- In8Ga23IrO48 (indium gallium iridium oxide) [P1]: HSE06 hybrid DFT calculated band gap E_g 1.9 eV
- V5S9 (vanadium sulfide) [P-1]: r2SCAN meta-GGA calculated band gap E_g 0.0 eV
- Ba6Al2Se9 (barium aluminum selenide) [I4/m]: HSE06 hybrid DFT calculated band gap E_g 3.1 eV
- InBF4 [Pnma]: HSE06 hybrid DFT calculated band gap E_g 5.3 eV
- Cr2B9P13 [R3m]: HSE06 hybrid DFT calculated band gap E_g 0.7 eV
- CaTb2Al2GeTe8 [P2_1/m]: HSE06 hybrid DFT (remark: 4f levels left out) calculated band gap E_g 1.7 eV
- Pb26NiS27 [R3m]: r2SCANh calculated band gap E_g 1.0 eV
- Al4CO4 [Cmc21]: HSE06 hybrid DFT calculated band gap E_g 4.7 eV
- Ga4AsP3 [P-43m]: HSE06 with spin-orbit coupling calculated band gap E_g 1.9 eV; vs experiment: GaP0.75As0.25 (alloy, F-43m): band gap 2.12 eV (300 K, indirect, single-crystal epitaxial film, optical measurement)
- Rb2InGaTe4 (rubidium indium gallium telluride) [I-42m]: HSE06 hybrid DFT calculated band gap E_g 1.7 eV
- SrTa2O6 [Pnma], start: r²SCAN: GW (G0W0@r2SCAN) calculated band gap E_g 5.3 eV; vs experiment: band gap 4.4 eV (powder, diffuse-reflection absorption spectroscopy)
- Cd4ZnBe3S8 (cadmium zinc beryllium sulfide) [C2]: G0W0 with spin-orbit coupling calculated band gap E_g 3.6 eV